Computed values

layered LiNbO₂, +3% biaxial strain in the (0001) plane by GGA-PBEsol => V/N 9.9 A^3/atom; vs measured: unstrained LiNbO2 (P63/mmc): volume = 9.66 Å³/atom (diffraction)
PtS₂ (space group No. 164), -0.8% biaxial strain in the (0001) plane by r²SCAN+D3(BJ)-ATM (remark: doubtful: it relaxed to a cell whose proportions differ from the given one's by over 8%) => energy relative to the unstrained structure 1.622 meV atom⁻¹, average in-plane stress (σ_xx + σ_yy)/2 (tensile > 0) -1.714 GPa
wurtzite MgSe, +5.4% shear strain between [0001] and [11-20] by SevenNet-0 (machine-learned potential) => energy relative to the unstrained structure 4.016 meV atom⁻¹, shearing stress 0.857 GPa
AgNiAl₃ (space group No. 160) by DFT-LDA => electronic density of states near the Fermi level (within about 0.2 eV) 0.493 states/eV per atom
GaAl₃Se₆ (space group No. 8) by r²SCAN => density 4.661 g cm⁻³, mean nearest-neighbour distance 2.429 Å, a-axis lattice constant 16.25 Å, lattice constant b 3.805 Å, cell parameter along the c axis 7.381 Å, lattice angle β of the conventional cell 102.8 deg
HfTi₃O₈ (space group No. 10), -1.2% biaxial strain in the (001) plane by PET-MAD-S 1.6 (machine-learned potential) => energy relative to the unstrained structure 3.160 meV atom⁻¹, average in-plane stress (σ_xx + σ_yy)/2 (tensile > 0) -3.792 GPa
AgCo3InBi (space group P-6m2) by GGA-PBE => V/N 16.4 A^3/atom
L12 MnPt₃ by MACE-MPA-0 (machine-learned potential) => V/N 15.2 A^3/atom; vs measured: volume = 14.83 Å³/atom (diffraction)
FeSeS (space group No. 31), -2.4% biaxial strain in the (100) plane by GGA-PBE => calculated minimum direct band gap 1.216 eV
Hf3Nb3Al6C10 (space group P-3m1) by PET-OMat-S (machine-learned potential) => V/N 11.7 A^3/atom
TaPt3 (space group Pm-3m) by MACE-MPA-0 (machine-learned potential) => B_0 243 GPa
CrNbS₄ (space group No. 65) by GGA-PBEsol => a-axis lattice constant 8.024 Å, lattice constant b 8.150 Å, cell parameter along the c axis 3.356 Å, density 4.133 g cm⁻³, mean nearest-neighbour distance 2.326 Å, minimum distance from Cr to its nearest neighbors 2.284 Å
BaSrHf2O6 (space group Fm-3m) by GGA-PBE => a-axis lattice constant 8.371 Å, density 7.675 g cm⁻³, mean nearest-neighbour distance 2.266 Å, minimum distance from Hf to its nearest neighbors 2.093 Å, longest Hf–neighbour distance in the first coordination sphere 2.093 Å
Ru₃Pb₂Se₂ (space group No. 166) by r²SCAN+rVV10 => magnetic moment per atom 0.28 μ_B/atom
CaIrO2S (space group P4/mmm) by MACE-MPA-0 (machine-learned potential) => B_0 129 GPa
TaWMoP₃ (space group No. 156), +4.5% uniaxial strain along [0001], other dimensions held by PET-MAD-S 1.6 (machine-learned potential) => energy relative to the unstrained structure 39.42 meV atom⁻¹, uniaxial stress (tension positive) 18.59 GPa
NaY₃S₃TeSe (space group No. 174) by SevenNet-0 (machine-learned potential) => lowest zone-centre optic mode frequency (negative when imaginary) 38.46 1/cm
TiO₂ (space group No. 154), -0.8% biaxial strain in the (0001) plane by PET-OMAD-S (machine-learned potential) => energy relative to the unstrained structure 0.493 meV atom⁻¹, average in-plane stress (σ_xx + σ_yy)/2 (tensile > 0) -0.502 GPa
TlAlPAs (space group No. 160) by PET-OMat-S (machine-learned potential) => lowest zone-centre optic mode frequency (negative when imaginary) 27.95 1/cm
InGa₂As₃ (space group No. 44) by GGA-PBEsol (remark: without LO-TO splitting) => maximum zone-center phonon frequency (no LO-TO splitting) 259 1/cm
Co₃Pt₂Cu₃ (space group No. 99), -3% biaxial strain in the (001) plane, other dimensions held by EAM (force field) => energy relative to the unstrained structure 27.16 meV atom⁻¹, average in-plane stress (σ_xx + σ_yy)/2 (tensile > 0) -13.43 GPa
Cd2HgS3 (space group Imm2), -1.5% biaxial strain in the (001) plane by GGA-PBEsol => V/N 24.7 A^3/atom
YSc₃AlN₅ (space group No. 8) by GGA-PBEsol (remark: doubtful: the gap is so narrow that the bands may be crossed or inverted) => calculated VBM–CBM gap 0.14 eV
WAg (space group No. 65), at 5 GPa by GGA-PBEsol => density 15.44 g cm⁻³, mean nearest-neighbour distance 2.642 Å, minimum distance from W to its nearest neighbors 2.642 Å, volume change -2.489 %
CdSn₅S₆ (space group No. 6), +1.5% biaxial strain in the (010) plane by HSEsol => calculated VBM–CBM gap 0.93 eV
TiCrTe₂ (space group No. 164) by GGA-PBEsol (remark: doubtful: it includes the strain energy of another functional's geometry) => ΔE_f -0.29 eV atom⁻¹
antifluorite Be₂Si, -0.5% biaxial strain in the (001) plane by PW91 => electronic density of states near the Fermi level (within about 0.2 eV) 0.134 states/eV per atom
Sr2NiWO6 (space group I4/m) by GGA-PBE (remark: not the ground state) => a-axis lattice constant 5.589 Å, cell parameter along the c axis 8.013 Å, density 6.817 g cm⁻³, mean nearest-neighbour distance 2.082 Å; vs measured: a = 5.557, c = 7.913 Å (diffraction); Sr2NiWO6 (tetragonal double perovskite, I4/m): density = 6.97 g/cm³ (powder, nanostructure, 292 K, X-ray density, nanocrystalline, 49 nm crystallites, XRD Rietveld refinement)
Mn₄Pd₂AlBi (space group No. 8) by r²SCAN+rVV10 (remark: not the ground state) => magnetic moment per atom 1.95 μ_B/atom
PtSe₂ (space group No. 164), on the lattice of PtS2 by r²SCAN (remark: doubtful) => ⟨v_F⟩ 5.032 10⁵ m/s
Ce₄AuPdCu₂ (space group No. 47) by PET-OMat-S (machine-learned potential) (remark: without LO-TO splitting) => maximum zone-center phonon frequency (no LO-TO splitting) 176 1/cm
SrIBr (space group No. 129), at 1 GPa by HSE06+D3(BJ) => calculated minimum direct band gap 4.170 eV; vs measured: SrIBr (Pnma) at ambient pressure: optical gap = 5.7 eV (78 K)